Calculated properties

revPBE gives CsCl-type ruthenium monosilicide (Pm-3m, #221) a shear modulus (Hill average) of 99.31 GPa, a Young's modulus (Hill average) of 261.0 GPa, an elastic constant C11 of 460.7 GPa, an elastic constant C12 of 120.7 GPa, a Poisson's ratio (Hill average) of 0.314 and a longitudinal speed of sound in a polycrystal of 6.623 km/s.
r2SCAN gives Sc2LaS4I (P4/mmm, #123) (in the unit cell of LaSc2S4Br) a shear modulus (Hill average) of 15.81 GPa, a Young's modulus (Hill average) of 43.75 GPa, an elastic constant C11 of 105.8 GPa, an elastic constant C12 of 62.49 GPa and an elastic constant C13 of 40.05 GPa.
PET-OMat-S (machine-learned potential) gives rubidium tin tribromide (Pm-3m, #221) a shear modulus (Hill average) of 8.21 GPa, a Young's modulus (Hill average) of 21.57 GPa, an elastic constant C11 of 44.59 GPa, an elastic constant C12 of 6.79 GPa, an elastic constant C44 of 4.33 GPa and a Poisson's ratio (Hill average) of 0.315.
PET-MAD-S 1.6 (machine-learned potential) predicts that C7Si5 (C2, #5) has a shear modulus (Hill average) of 193.3 GPa, a Young's modulus (Hill average) of 455.3 GPa, a Poisson's ratio (Hill average) of 0.178, a Vickers hardness (empirical estimate) of 29.19 GPa, a longitudinal speed of sound in a polycrystal of 12.39 km/s and a transverse speed of sound in a polycrystal of 7.753 km/s.
SevenNet-0 (machine-learned potential) gives L12 Pt3Y (Pm-3m, #221) a shear modulus (Hill average) of 44.67 GPa, a Young's modulus (Hill average) of 123.2 GPa, an elastic constant C11 of 218.5 GPa, an elastic constant C12 of 146.0 GPa, an elastic constant C44 of 51.38 GPa and a Poisson's ratio (Hill average) of 0.379.
PBE gives Ga3PAs2 (I-4m2, #119) a shear modulus (Hill average) of 42.72 GPa, a Young's modulus (Hill average) of 105.9 GPa, an elastic constant C11 of 132.0 GPa, an elastic constant C12 of 23.62 GPa and an elastic constant C13 of 47.53 GPa.
LDA predicts that Pb2GeSi5 (Cm, #8) has a shear modulus (Hill average) of 43.20 GPa and a Young's modulus (Hill average) of 107.7 GPa.
MACE-MPA-0+D3(BJ) (machine-learned potential) predicts that BiScO2Te (I4mm, #107) has a shear modulus (Hill average) of 37.01 GPa, a Young's modulus (Hill average) of 97.90 GPa, an elastic constant C11 of 154.9 GPa, an elastic constant C12 of 79.20 GPa, an elastic constant C13 of 57.65 GPa and an elastic constant C33 of 135.8 GPa.
r2SCAN predicts that Cu2O (Pn-3m) has a shear modulus (Hill average) of 8.66 GPa, a Young's modulus (Hill average) of 25.40 GPa, an elastic constant C11 of 145.7 GPa, an elastic constant C12 of 121.8 GPa and an elastic constant C44 of 6.97 GPa. Measurements on it find a shear modulus of 10.3 GPa (single crystal, ultrasonic), a Young's modulus of 30.12 GPa (cuprite), a C11 of 121 GPa, a C12 of 108.6 GPa (cuprite, 293 K) and a C44 of 12.1 GPa (pulse-echo).
r2SCAN+rVV10 gives lead metaantimonate (R3, #146) a shear modulus (Hill average) of 38.81 GPa, a Young's modulus (Hill average) of 95.44 GPa, an elastic constant C11 of 90.35 GPa, an elastic constant C12 of 36.80 GPa and an elastic constant C13 of 27.30 GPa.
rVV10 predicts that copper (Fm-3m, #225) (remark: doubtful) has a shear modulus (Hill average) of 49.36 GPa, a Young's modulus (Hill average) of 132.6 GPa, an elastic constant C11 of 174.6 GPa, an elastic constant C12 of 123.8 GPa, an elastic constant C44 of 76.87 GPa and a Poisson's ratio (Hill average) of 0.343. Experiment gives it a shear modulus of 48.3 GPa (293 K, isotropic aggregate), a Young's modulus of 124 GPa (wire), a C11 of 170 GPa (single crystal, 300 K, ultrasonic pulse-echo), a C12 of 122 GPa (fcc), a C44 of 75.3 GPa (cubic, single crystal, 298 K, adiabatic) and a Poisson's ratio of 0.33 (polycrystal, cast).
PBE gives rock-salt CrN (Fm-3m) (remark: not the ground state; doubtful) a shear modulus (Hill average) of 100.9 GPa, a Young's modulus (Hill average) of 258.9 GPa, an elastic constant C11 of 368.5 GPa, an elastic constant C12 of 113.4 GPa, an elastic constant C44 of 86.24 GPa and a Poisson's ratio (Hill average) of 0.283. In the lab, CrN (Fm-3m) shows a Young's modulus of 400 GPa (298 K). In the lab, CrN (Fm-3m) shows a C11 of 540 GPa (film, X-ray diffraction strain analysis of a polycrystalline coating) and a Poisson's ratio of 0.22 (film).
MEAM (force field) gives Co5Fe4Mn (P2/m, #10) a shear modulus (Hill average) of 74.76 GPa and a Young's modulus (Hill average) of 200.3 GPa.
MEAM (force field) gives elemental manganese (Im-3m, #229) (remark: not the ground state) a shear modulus (Hill average) of 39.73 GPa, a Young's modulus (Hill average) of 108.7 GPa, an elastic constant C11 of 153.6 GPa, an elastic constant C12 of 127.9 GPa and an elastic constant C44 of 80.75 GPa. Experimentally, Mn (I-43m) has a Young's modulus of 191 GPa (293 K, annealed). Experimentally, Mn (α, I-43m) has a shear modulus of 79.5 GPa.
PBEsol gives hexagonal indium mononitride (remark: doubtful) a shear modulus (Hill average) of 52.96 GPa, a Young's modulus (Hill average) of 140.6 GPa, an elastic constant C11 of 213.3 GPa, an elastic constant C12 of 109.0 GPa, an elastic constant C13 of 89.13 GPa and an elastic constant C33 of 223.2 GPa. In the lab, it shows a C12 of 104 GPa (298 K). In the lab, InN (P63mc) shows a C11 of 225 GPa (film, grazing-incidence inelastic x-ray scattering), a C13 of 108 GPa (film, grazing-incidence inelastic x-ray scattering) and a C33 of 265 GPa (film, grazing-incidence inelastic x-ray scattering).
PBEsol predicts that InBi2N3 (P-3m1, #164) (remark: doubtful) has a shear modulus (Hill average) of 52.35 GPa, a Young's modulus (Hill average) of 140.3 GPa, an elastic constant C11 of 210.2 GPa, an elastic constant C12 of 124.2 GPa, an elastic constant C13 of 101.2 GPa and an elastic constant C33 of 246.0 GPa.